Task: estimate the r²SCAN result for Ti<sub>3</sub>CO (Imm2, No. 44).
Answer: net magnetization 0.0 μB/atom

Q: What does r2SCAN+rVV10 give for cadmium chloride (CdCl<sub>2</sub>) (Pnnm, No. 58)?
A: The bulk modulus B<sub>0</sub> is 41 GPa.

Q: What does r²SCAN give for Ca(SCN)<sub>2</sub> (C2/c, No. 15) (gap: own, wavelength: 589, thickness: 500)?
A: The calculated blueshift of the optical absorption onset from the electronic band gap is 0.28 eV, the calculated Kane parameter E<sub>p</sub> for the transition across the lowest direct bandgap is 0.22 eV, the spread in the absorption edge across light polarizations is 0.21 eV, the α(589 nm) is 0.00 per μm, the photovoltaic efficiency limit for an absorber thickness of 500 nm is 0.0 % and the refractive index n (λ = 589 nm) is 2.16.

Q: What does r2SCAN+rVV10 give for yttrium osmium silicide (YOs<sub>2</sub>Si<sub>2</sub>) (I4/mmm, No. 139)?
A: The solar-weighted absorptance of a planar surface is 47 %, the plasmonic figure of merit −ε′/ε″ at 633 nm is 0.00, the reflectance at 633 nm is 41 %, the daylight transmittance at a film thickness of 10 nm is 45 %, the 633 nm reflectivity contrast between light polarizations is 15 points and the ratio of the two largest principal plasma energies (smaller/larger) is 0.80.

Task: estimate the r2SCAN+rVV10 result for Hg<sub>2</sub>Zn<sub>2</sub>TeSe<sub>3</sub> (C2, No. 5).
Answer: calculated bandgap energy 0.4 eV

Q: What does r2SCAN+D4 give for zirconium chloride (ZrCl<sub>4</sub>) (P2<sub>1</sub>/c, No. 14) (remark: without LO-TO splitting)?
A: The top zone-centre optical mode is 387 cm^-1.

Task: estimate the r2SCAN+rVV10 result for PbFCl-type CaBrF (P4/nmm).
Answer: mean refractive index change per unit pressure 26.30 10⁻³ per GPa, largest stress-optical coefficient 13.6 per TPa, maximum M<sub>2</sub> (longitudinal acoustic mode) 42.77 10⁻¹⁵ s³/kg and maximum n⁷p²/(ρv) for Brillouin scattering 242.7 10⁻⁹ m² s/kg

Task: estimate the r2SCAN+rVV10 result for Cs2AgCl3 (Immm).
Answer: average volume per atom 35 A^3/atom
In the lab, Cs2AgCl3 (Pnma) shows a volume of 34.51 Å³/atom (diffraction).

Task: estimate the a learned potential, which relaxed it where DFT didn't result for Mg4Ni2Zn3Si3 (P-6m2).
Answer: MLIP-optimized volume 15.34 A^3/atom, MLIP formation energy of the MLIP-relaxed structure -0.129 eV per atom and energy above hull after MLIP-only relaxation 144 meV per atom

Task: estimate the r²SCAN result for Zr3HgAl (Cmmm).
Answer: ω<sub>log</sub> (r2SCAN) 14.0 meV, λ<sub>L</sub> (clean limit, r2SCAN) 85 nm, r2SCAN superconducting coherence length in the clean limit 283 nm, r2SCAN superconducting gap anisotropy on the Fermi surface 36 % and r2SCAN product λ⟨ω²⟩ of EPC constant and mean square phonon frequency 140 meV²

Q: What does r²SCAN give for potassium manganese telluride (KMnTe<sub>2</sub>) (I-4m2, No. 119)?
A: The largest atomic magnetic moment is 4.15 μB, the net magnetization is 0.35 T, the Fermi-level spin polarization magnitude is 100 % and the ferromagnetic stabilization energy relative to the lowest competing magnetic order is 33 meV per magnetic atom.

Task: estimate the r²SCAN result for the Ca-Zn compound CaZn<sub>2</sub> (P6<sub>3</sub>/mmc, No. 194).
Answer: net magnetization 0.0 μB/atom